Simulation summary

Within DFT (PBEsol), AlBN2 [P-4m2, tetragonal] (+1.5% biaxial (110) strain at constant perpendicular cell length) is found to have a theoretical band gap of 2.92 eV. Within HSE06 hybrid DFT, Hf3W2 [R-3m, rhombohedral] (at the lattice parameters of Ta3W2) (remark: without LO-TO splitting) is found to have a highest optical phonon frequency at Γ of 218 cm⁻¹. CrB-type ZrSi ((010) in-plane biaxial strain of +3%) was studied in HSE06 hybrid DFT, where its density of electronic states g(E) within roughly 0.2 eV on either side of the Fermi level equals 0.249 states/eV per atom, its E_strained − E_unstrained equals 32.55 meV per atom and its average in-plane normal stress (+ tensile, − compressive) equals 9.262 GPa. Within MS-B86bl, ordered TiGa0.5Al0.5 [Fm-3m, cubic] is found to have a density of electronic states g(E) within roughly 0.2 eV on either side of the Fermi level of 1.102 states/eV per atom and a mean carrier speed at the Fermi energy of 2.824 10⁵ m/s. Within PET-OMat-S+D3(BJ) (machine-learned potential), TeBr3 [Cm, monoclinic] (at 2 GPa) is found to have an average volume per atom of 29.8 Å3/atom. Within HSE06 hybrid DFT, YCuS2 [P3m1, trigonal] is found to have a frequency of the lowest Γ-point optical mode (negative values denote imaginary frequencies) of 78.92 cm⁻¹. Within DFT-LDA, B2 CaO is found to have an average volume per atom of 11.6 Å3/atom. In experiments on CaO (Fm-3m), the volume is 13.94 Å³/atom (298 K, diffraction). Within rVV10, MgGeO2 [P6_3mc, hexagonal] (remark: doubtful) is found to have a direction-averaged hole mass mh (harmonic mean) of 1.254 mₑ.